DFT results

Calculations on Bi2PdRb2 in Cmcm with r²SCAN+rVV10 yield a bulk modulus of 18 GPa. Calculations on TaLiO2 in P63/mmc with r²SCAN yield a lattice thermal conductivity along a at 300 K by the Boltzmann equation in r2SCAN of 36.02 W/(m K), a lattice thermal conductivity along b at 300 K by the Boltzmann equation in r2SCAN of 36.02 W/(m K), a lattice thermal conductivity along c at 300 K by the Boltzmann equation in r2SCAN of 8.01 W/(m K), a free path beyond which half of the heat is carried at 300 K by the Boltzmann equation in r2SCAN of 40.9 nm, a mean lattice thermal conductivity with one isotope of each element at 300 K by the Boltzmann equation in r2SCAN of 26.80 W/(m K) and a share of the heat-carrying phonons' scattering that is by four-phonon collisions at 300 K by the Boltzmann equation in r2SCAN of 8.3 %. Calculations on the (20-1) face of Nb3TiHf2O9N3 in P21 with r²SCAN yield a surface energy of 1.52 J/m². With r²SCAN, from the Fermi surface, we obtain for Sn4In in P6/mmm a mean plasma frequency of 8.98 eV. Calculations on ScCdCuTl2Te4 in Cm with r²SCAN yield a density of 6.86 g/cm³, an energy above competing phases of 15 meV/atom and a cohesive energy of 3.14 eV/atom. With r²SCAN+rVV10, we obtain for Mg(C2H3O2)2·2H2O in C2/c a net magnetic moment of 0.00 μB per atom. Calculations on ordered Cs2SnBr1.5Cl4.5 in Cmm2 with r²SCAN yield a volume of 33.3 Å³ per atom. With GGA-PBEsol, we obtain for ScSe in P63/mmc a formation energy of -1.69 eV per atom. With r²SCAN, we obtain for Be2GeO4 in Pnma a shear modulus of 84 GPa and a Young's modulus of 211 GPa. With r²SCAN, we obtain for BiLa6S7 in R3 a volume of 25.4 Å³ per atom. With r²SCAN, we obtain for GeTe2 in I41/acd (temperature: 300) a lattice thermal conductivity in its best direction at 300 K by the Boltzmann equation in r2SCAN of 0.30 W/(m K), a mean lattice thermal conductivity with one isotope of each element at 300 K by the Boltzmann equation in r2SCAN of 0.26 W/(m K), a share of the heat-carrying phonons' scattering that is by four-phonon collisions at 300 K by the Boltzmann equation in r2SCAN of 21.3 %, a free path beyond which half of the heat is carried at 300 K by the Boltzmann equation in r2SCAN of 6.9 nm, a lattice thermal conductivity along a at 300 K by the Boltzmann equation in r2SCAN of 0.23 W/(m K) and a lattice thermal conductivity along b at 300 K by the Boltzmann equation in r2SCAN of 0.23 W/(m K). Experiment gives InFeO3 (P63/mmc) a volume of 11.67 Å³/atom (296 K, diffraction). Calculations on LiNbO3-type InFeO3 with r²SCAN+U yield a volume of 11.3 Å³ per atom.